With DFT (r2SCAN), we obtain for Al7La2(20-21) (space group P-3m1) a surface energy σ of 0.91 J m-2. Calculations on VAlLa2O6 (space group P21/c) with r²SCAN+U yield a density ρ of 6.50 g cm⁻³ and a formation energy ΔEcp relative to the most competing phases of 9 meV atom⁻¹. With hybrid DFT (HSE06), we obtain for Cu2Se3 (space group Fdd2) a calculated band-gap energy of 0.00 eV. Calculations on Al4InTi5 (space group P4/mmm) with r²SCAN, for the best-conducting or the mean polarisation (remark: above a zero of ε1 at 1.57 eV that is too damped to count) yield an energy ħω_pl of the lowest plasma resonance (highest-conductivity or mean polarisation) of 16.22 eV. With linear response in r²SCAN, we obtain for AgCu7 (space group Pmmm) a r2SCAN electron-phonon coupling constant λ including any spin-orbit correction of 0.13. With DFT (r2SCAN), we obtain for GdBaO2 (space group R-3m) a maximum on-site magnetic moment of 6.89 μB, a volume magnetization μ0M of 0.00 T, a magnitude of the spin polarization at the Fermi level of 0.00 % and an energy of the lowest non-ferromagnetic order relative to the ferromagnetic state of -8 meV per magnetic atom. With hybrid DFT (HSE06), we obtain for double perovskite TaInBa2O6 a calculated band-gap energy of 5.95 eV. With DFT (r2SCAN), we obtain for PrPtSn (space group P-62m) a cell volume per atom of 23.4 Å³ per atom. With Boltzmann equation in PET-MAD, on a structure that the potential relaxed and DFT didn't, we obtain for La2GeS (space group I41/amd) (temperature: 300) (remark: without scattering by electrons; metallic, and in good metals electrons carry most of the heat; the lattice part leaves out scattering by electrons, so may be too high) a Tr(κL)/3 at 300 K (BTE, ML interatomic potential) of 4.49 W/mK, a lattice contribution to the thermal conductivity at 300 K, maximum over all directions (Boltzmann transport, machine-learnt potential) of 4.75 W/mK, a κL along the lowest-κ direction at 300 K (MLIP, BTE) of 3.99 W/mK, a ratio of largest to smallest principal lattice thermal conductivity at 300 K from the phonon Boltzmann equation with a machine-learnt potential of 1.19, an average isotopically pure lattice thermal conductivity at 300 K (BTE, machine-learning potential) of 4.51 W/mK and a lattice contribution to the a-axis thermal conductivity at 300 K (MLFF + BTE) of 4.75 W/mK. With AMSET (on HSE06's bands), we obtain for Ba3Si4P6 (space group P21/m) a μe in the photodiode of 29.6 cm²/(V s) and a μh (photodiode) of 24.0 cm²/(V s). Calculations on ZrSc2N3 (space group P-3m1) with DFT (r2SCAN) yield a cell volume per atom of 11.6 Å³ per atom. With r²SCAN+U+rVV10, we obtain for VSCl (space group C2/m) (temperature: 300) (remark: without scattering by spins) a largest principal value of the r2SCAN+U BTE lattice thermal conductivity tensor at 300 K of 20.89 W/mK, an average κL at 300 K without isotope scattering (r2SCAN+U, phonon BTE) of 11.89 W/mK, a r2SCAN+U phonon thermal conductivity in the a direction at 300 K from Boltzmann transport theory of 1.80 W/mK, a lattice contribution to the thermal conductivity along b at 300 K (Peierls–Boltzmann equation, r2SCAN with a Hubbard U correction) of 20.89 W/mK and a r²SCAN+U Boltzmann transport lattice thermal conductivity κ_lat along [001] at 300 K of 12.87 W/mK. With r²SCAN+rVV10, we obtain for ZnCd2Se3 (space group Cc) a ΔEf of -0.76 eV/atom. With hybrid DFT (HSE06), we obtain for NbLa2LiO6 (space group P21/c) a calculated smallest valence-to-conduction band separation at the same k-point of 5.23 eV, a calculated E_gap with SO coupling of 5.16 eV, a density ρ of 6.10 g cm⁻³ and a formation energy ΔEcp relative to the most competing phases of 12 meV atom⁻¹. With Boltzmann equation in r²SCAN, we obtain for defect zinc-blende Si3P4 a relative coherence contribution to the lattice thermal conductivity at 300 K (BTE, r2SCAN) of 0.47 %, a κph anisotropy ratio (max/min, 300 K, r2SCAN-BTE) of 1.00, a lowest directional κL at 300 K (r2SCAN, phonon BTE) of 38.95 W/mK, a mean fractional phonon linewidth at T = 300 K from r²SCAN Boltzmann transport calculations of 0.35 % and a mean phonon thermal conductivity at 300 K calculated with the r2SCAN functional of 39.0 W/mK. With r²SCAN+rVV10, we obtain for CaB2C2 (space group I4/mcm) a calculated smallest valence-to-conduction band separation at the same k-point of 1.02 eV. Calculations on LiNO3 (space group R-3c) with r²SCAN+rVV10 yield a modulus of elasticity in shear of 35 GPa and an elastic modulus of 85 GPa. With DFT (r2SCAN), we obtain for Ga2Ir2Ba (space group P4/nmm) a modulus of elasticity in shear of 37 GPa and an elastic modulus of 99 GPa. With hybrid DFT (HSE06), we obtain for Cd2MgO3 (space group Cmc21) a calculated smallest valence-to-conduction band separation at the same k-point of 2.26 eV, a density ρ of 5.63 g cm⁻³ and a formation energy ΔEcp relative to the most competing phases of 39 meV atom⁻¹. Calculations on In3Pt12Mn (space group Im-3m) with DFT (r2SCAN) yield a modulus of elasticity in shear of 69 GPa and an elastic modulus of 187 GPa. With DFT (r2SCAN), we obtain for FeCu4Ge2S7 (space group C2) a thermal-conductivity-weighted median phonon mean free path at 300 K from r2SCAN BTE calculations of 161.0 nm and a Γ_4ph/Γ_total of heat-carrying phonons at 300 K (r2SCAN, BTE) of 12.5 %. Calculations on chalcopyrite GaCuS2 with r²SCAN0 yield a ΔEf of -0.83 eV/atom. Calculations on Cs2Te (space group Pnma) with hybrid DFT (HSE06) yield a calculated smallest valence-to-conduction band separation at the same k-point of 2.71 eV. When it is measured, the band gap is 3.3 eV. Calculations on SrLaZnRuO6 (space group Pc) with DFT (r2SCAN) yield a lowest Γ-point optical vibrational wavenumber of 86 cm-1. With DFT (r2SCAN), we obtain for Al6MoNb (space group P4/mmm) a ΔEf of -0.40 eV/atom. With hybrid DFT (HSE06), we obtain for kesterite ZnAg2GeS4 (space group I-4) a smallest HSE06 direct gap between the first and second conduction bands near the band edge (up to 5 eV) of 1.48 eV. With DFT (r2SCAN), we obtain for AuLaO3 (space group P21/c) a cell volume per atom of 15.1 Å³ per atom. Experiment gives AuLaO3 (Pbcm) a volume of 15.02 Å³/atom (diffraction). Calculations on Mg2Rb2S3 (space group C2/m) with strained cells' stresses (r²SCAN) yield a longitudinal (P-wave) modulus fed into AMSET of 49 GPa. With G0W0 from r²SCAN, we obtain for rock-salt CaO (space group Fm-3m) a calculated difference between the direct and fundamental G0W0 band gaps without excitonic effects of 0.44 eV. With DFT (r2SCAN), we obtain for Ti2CuO5 (space group C2/c) a net spin moment of 0.00 μB per atom. Calculations on Ni7Ta3 (space group P-1) with Meep, on r²SCAN+rVV10 yield a wire-grid polarizer extinction ratio at 193 nm of 17.0 dB and an optical transmission through the wire-grid polarizer (WGP) at 193 nm of 33 %. With DFT (r2SCAN), we obtain for C1b SnAuMn a modulus of elasticity in shear of 29 GPa and an elastic modulus of 78 GPa.